## ScRh6AsP3 (P-6, #174)
MACE-MPA-0 (machine-learned potential) results
lowest optical phonon at the zone centre (negative if imaginary): 54.06 cm⁻¹

## HfSi3CGe3 (Pmm2, #25), biaxially strained by -3% in the (100) plane
PBEsol results
volume: 18.6 Å³/atom

## K4ZnAsP (R3m, #160), +3% strain applied along the [11-20] axis
PBE results
calculated band gap: 0.86 eV

## GaBN2 (R3m, #160)
PET-OMAD-S (machine-learned potential) results
remark: without LO-TO splitting
top optical phonon: 1057 cm-1

## ordered GeS0.25Se0.75 (Pm, #6)
WC results
calculated band gap: 0.70 eV
expt.: GeS0.25Se0.75 (alloy, Pnma): band gap 1.27 eV (nanostructure, diffuse reflectance)

## MgB2H8 (P-3m1, #164)
LDA results
volume: 8.3 Å³/atom

## HfZr2NbO8 (P-4m2, #115), biaxially strained by +1.5% in the (110) plane
PET-OMat-S (machine-learned potential) results
volume: 11.6 Å³/atom

## CaCdZnS3 (P3m1, #156), biaxially strained by -1% in the (0001) plane
PET-OMat-S (machine-learned potential) results
volume: 25.4 Å³/atom